Q: What does HSE give for O₈P₂PbSr₂ (space group R-3m)?
A: The computed min. direct gap is 6.25 eV.

Task: estimate the GGA-PBE result for MgF2 (space group Im-3m).
Answer: computed min. direct gap 6.65 eV
As measured, MgF2 (P42/mnm) has a band gap of 12.0 eV.

Q: What does r2SCANh give for Cl₂F₄ScV (space group P1)?
A: The computed min. direct gap is 2.56 eV and the crystal density is 3.12 g/cm^3.

Task: estimate the r2SCAN+D4 result for F₁₄Ti₂Xe₃ (space group P-1).
Answer: computed min. direct gap 3.66 eV

Task: estimate the HSE result for rock salt calcium sulfide.
Answer: computed min. direct gap 4.32 eV
Measurements on CaS (Fm-3m) find a smallest direct gap of 5.34 eV (NaCl type, single crystal, 2 K, direct gap at X point).

Task: estimate the GGA-PBE result for ILuNa₂O₆ (space group Pc).
Answer: computed min. direct gap 2.44 eV

Task: estimate the GGA-PBE result for chromium tantalate (space group I4₁md).
Answer: computed min. direct gap 1.35 eV
In experiments on CrTaO4 (alloy, P42/mnm), the band gap is 2.82 eV (UV-vis diffuse reflectance).

Task: estimate the HSE result for RbAu2Sb (space group P6222).
Answer: computed min. direct gap 1.75 eV and crystal density 5.40 g/cm^3

Task: estimate the GGA-PBE result for Gd₂O₁₀Rb₂Ti₃ (space group I4/mmm).
Answer: computed min. direct gap 1.88 eV

Task: estimate the HSE result for BrF₅Nb₂O₂ (space group P1).
Answer: computed min. direct gap 2.69 eV

Q: What does HSE give for RhAsTe (space group P213)?
A: The computed min. direct gap is 1.38 eV.

Q: What does HSE give for I₂Na₂O₅Tl₁₀ (space group C2/m)?
A: The computed min. direct gap is 1.27 eV.

Task: estimate the HSE result for AsMnNa (space group P4/nmm).
Answer: computed min. direct gap 1.87 eV

Q: What does HSEsol give for Al₂Br₅TeTl (space group P-1)?
A: The computed min. direct gap is 4.59 eV, the computed fundamental gap including spin–orbit effects is 4.28 eV, the crystal density is 3.91 g/cm^3 and the signed distance to the hull of all other phases (positive above) is 4 meV per atom.

Q: What does HSE give for Cu2PdCl4 (space group P4/mcc)?
A: The computed min. direct gap is 1.06 eV.

Q: What does r²SCAN give for GaInTe₅ (space group I-4)?
A: The computed min. direct gap is 1.35 eV.

Q: What does HSE give for lithium orthotantalate (space group P2/c)?
A: The computed min. direct gap is 6.24 eV, the crystal density is 5.91 g/cm^3 and the signed distance to the hull of all other phases (positive above) is -19 meV per atom.
Experimentally, Li3TaO4 (alloy, Fm-3m) has a smallest direct gap of 4.95 eV (diffuse reflectance).

Q: What does HSE give for AsBeNaO₄ (space group I-4)?
A: The computed min. direct gap is 6.77 eV.

Task: estimate the HSE result for AgBS3 (space group Cc).
Answer: computed min. direct gap 2.51 eV

Q: What does r²SCAN give for KRuO3 (space group R-3)?
A: The computed min. direct gap is 0.91 eV.

Task: estimate the r2SCAN0 result for RbAlF4 (space group P4/mbm).
Answer: computed min. direct gap 11.12 eV, crystal density 3.88 g/cm^3 and signed distance to the hull of all other phases (positive above) -18 meV per atom

Q: What does HSE give for potassium metaarsenate (space group Pbcn)?
A: The computed min. direct gap is 5.33 eV.

Q: What does HSE give for CsSbF6 (space group Fm-3m)?
A: The computed min. direct gap is 8.18 eV, the crystal density is 2.58 g/cm^3 and the signed distance to the hull of all other phases (positive above) is 6 meV per atom.

Task: estimate the HSE result for Cs2MoO4 (space group Fd-3m).
Answer: computed min. direct gap 5.21 eV, crystal density 4.43 g/cm^3 and signed distance to the hull of all other phases (positive above) 93 meV per atom
When Cs2MoO4 (orthorhombic, Pnma) is measured, the density is 4.36 g/cm³ (ceramic, 298 K, theoretical density from X-ray lattice parameters, powder XRD).

Q: What does HSE give for Cs₂O₂SSn (space group Cmcm)?
A: The computed min. direct gap is 3.63 eV.

Task: estimate the HSE result for rubidium lithium molybdate (space group Cc).
Answer: computed min. direct gap 6.30 eV, crystal density 3.16 g/cm^3 and signed distance to the hull of all other phases (positive above) -24 meV per atom

Task: estimate the r2SCANh result for lithium aluminum telluride (space group I-42d).
Answer: computed min. direct gap 3.25 eV, crystal density 4.00 g/cm^3 and signed distance to the hull of all other phases (positive above) -69 meV per atom

Task: estimate the HSE result for BiCuP₂Se₆ (space group R-3).
Answer: computed min. direct gap 2.17 eV
In experiments on BiCuP2Se6 (P-31c), the band gap is 1.2 eV (powder, 295 K, diffuse reflectance).

Task: estimate the HSE result for SrSeO3 (space group P21/m).
Answer: computed min. direct gap 5.15 eV

Q: What does r²SCAN give for cubic europium(II) fluoride?
A: The computed min. direct gap is 0.14 eV.

Task: estimate the r²SCAN result for Cl₄O₃Ta₂ (space group C2/m).
Answer: computed min. direct gap 3.60 eV

Task: estimate the HSEsol result for Cs2AgBiCl6 (space group P4/mmm).
Answer: computed min. direct gap 1.33 eV, crystal density 4.24 g/cm^3 and signed distance to the hull of all other phases (positive above) 36 meV per atom